{"compound": "Ir2Ni", "space_group": "I4/mmm, tetragonal", "system": "(001) slab, thickness t = 16.2 Å", "method": "r2SCAN meta-GGA", "calculated band-gap energy [eV]": 0.00}
{"compound": "WB2", "space_group": "R-3m, rhombohedral", "system": "(11-20) slab, thickness t = 9.0 Å", "lab value": "bulk WB2 (P63/mmc): band gap 0 eV (metallic, no gap)", "method": "r2SCAN meta-GGA", "calculated band-gap energy [eV]": 0.00}
{"compound": "Sn3Ge7Si2", "space_group": "C2, monoclinic", "system": "V_Ge× defect (site 3 of 6), 36 atoms per supercell", "method": "HSE06 hybrid DFT", "DOS near EF (about ±0.4 eV) [states/eV per atom]": 0.142}
{"compound": "Ti4VGa3", "space_group": "I4/mcm", "method": "PET-OMat-S (machine-learned potential)", "atomic volume [A^3/atom]": 15.9}
{"compound": "TaNb4CN4", "space_group": "I4mm, tetragonal", "method": "DFT (PBEsol)", "bulk elastic modulus [GPa]": 326}
{"compound": "Cs2LaLuS4", "space_group": "P-3m1, trigonal", "system": "H_i× defect, 32 atoms per supercell", "method": "r²SCAN+rVV10", "calculated widest gap in the density of states around EF [eV]": 1.317, "calculated occupied-unoccupied gap [eV]": 0.250}
{"compound": "PdNi5", "space_group": "P-62m, hexagonal", "system": "(10-10) slab, thickness t = 11.3 Å", "method": "MEAM (force field)", "surface energy γ [J/m^2]": 1.89}
{"compound": "CaHF", "space_group": "F-43m", "method": "TM", "energy at which optical absorption first reaches 10 per micrometre [eV]": 5.015, "reflectance (589 nm) [%]": 7.298, "refractive index at a wavelength of 589 nm": 1.740, "extinction coefficient at 589 nm": 0.000, "refractive index at a wavelength of 193 nm": 1.795, "extinction coefficient at 193 nm": 0.144}
{"compound": "Lu2Ge2O7", "space_group": "C2/m, monoclinic", "method": "DFT (PBEsol)", "Debye temperature derived from elastic moduli [K]": 386.5}
{"compound": "3R-CuInO2", "system": "Sb_In defect, sublattice concentration 1/7", "method": "r2SCAN meta-GGA", "remark": "doubtful: two programs disagree under PBEsol", "average distance from the dopant site to its 6 nearest neighbors [Å]": 2.269}
{"compound": "stannite Cu2MnSnSe4", "space_group": "I-42m, tetragonal", "system": "Pb_Sn defect, sublattice concentration 1/4", "method": "AM05", "DOS near EF (about ±0.4 eV) [states/eV per atom]": 0.247, "spin polarization P close to the Fermi level [%]": 31.82, "total magnetic moment per cell [μB]": 18.67, "max. atomic spin moment ms [μB]": 4.429}
{"compound": "MoZn3", "space_group": "Pm-3m, cubic", "system": "(111) slab, thickness t = 4.4 Å", "method": "r2SCAN meta-GGA", "surface energy γ [J/m^2]": 1.80}
{"compound": "SrIn5", "space_group": "P6/mmm, hexagonal", "system": "V_Sr× defect, 36-atom cell, Sr-rich growth conditions", "method": "SevenNet-l3i5 (machine-learned potential)", "remark": "doubtful", "E_form [eV]": 1.76}
{"compound": "GdCo9Si2", "space_group": "I41/amd, tetragonal", "method": "r2SCAN meta-GGA", "DOS near EF (about ±0.4 eV) [states/eV per atom]": 0.985, "spin polarization P close to the Fermi level [%]": -54.66, "max. atomic spin moment ms [μB]": 6.653}
{"compound": "In4GaB2As7", "space_group": "Imm2", "system": "neutral As vacancy (next to 4 In), 28-atom cell", "method": "r2SCAN meta-GGA", "mean outward displacement of first-shell atoms from the defect site [Å]": -0.356, "largest host-atom relaxation distance [Å]": 0.539}
{"compound": "Cd3SnAt8", "space_group": "Pm, monoclinic", "method": "r²SCAN+rVV10", "ρ_calc [g/cm3]": 7.452, "mean nearest-neighbour distance [Å]": 3.108, "a-axis lattice constant [Å]": 7.628, "unit cell dimension b [Å]": 4.388, "cell parameter along the c axis [Å]": 14.44, "interaxial angle β in the conventional cell [deg]": 100.1}
{"compound": "In6Al2P5Sb3", "space_group": "Pm", "system": "neutral In vacancy (site 6 of 6), 32-atom cell", "method": "AM05", "remark": "doubtful: the moment doesn't fit the electron count, so bands are partly filled on this k-mesh", "total magnetic moment per cell [μB]": 0.780, "max. atomic spin moment ms [μB]": 0.105}
{"compound": "CsPdTe", "space_group": "C2/m, monoclinic", "method": "DFT (PBEsol)", "lowest zone-centre optic mode frequency (negative when imaginary) [cm-1]": 35.00}
{"compound": "Ti2Ni2CuAl5", "space_group": "P4/mbm, tetragonal", "system": "(100) slab, thickness t = 17.4 Å", "method": "HSE06 hybrid DFT", "E_vac − EF [eV]": 4.42}
{"compound": "Mg3Pt12Ag", "space_group": "P4/mmm, tetragonal", "method": "optB88-vdW", "DOS near EF (about ±0.4 eV) [states/eV per atom]": 0.779}
{"compound": "ordered Sn0.25Ge0.5Si0.25Te0.5S1.5", "space_group": "P1, triclinic", "method": "r2SCAN meta-GGA", "E_f [eV/atom]": -0.38}
{"compound": "4H-PbI2", "system": "two-dimensional structure, 2-layer", "method": "r²SCAN+D3(BJ)", "CBM depth below vacuum [eV]": 3.72}
{"compound": "CaRu2Ga3", "space_group": "Cmcm, orthorhombic", "system": "(110) slab, thickness t = 18.1 Å", "method": "r²SCAN+SOC", "calculated band-gap energy [eV]": 0.00}
{"compound": "RhPoBr", "space_group": "C2/m, monoclinic", "system": "two-dimensional structure, 3-layer", "method": "HSE12", "calculated min. direct gap [eV]": 2.009}